K2NiF4-type Rb2CdCl4: calculated and measured properties

Lattice constant c: calculated: DFT (PBEsol) 16 Å; r2SCAN meta-GGA 16.25 Å | lab: 16.13 Å (single crystal, 295 K, single-crystal X-ray diffraction)
Lattice constant a: calculated: r2SCAN meta-GGA 5.22 Å; DFT (PBEsol) 5.179 Å | lab: 5.195 Å (single crystal, 295 K, single-crystal X-ray diffraction)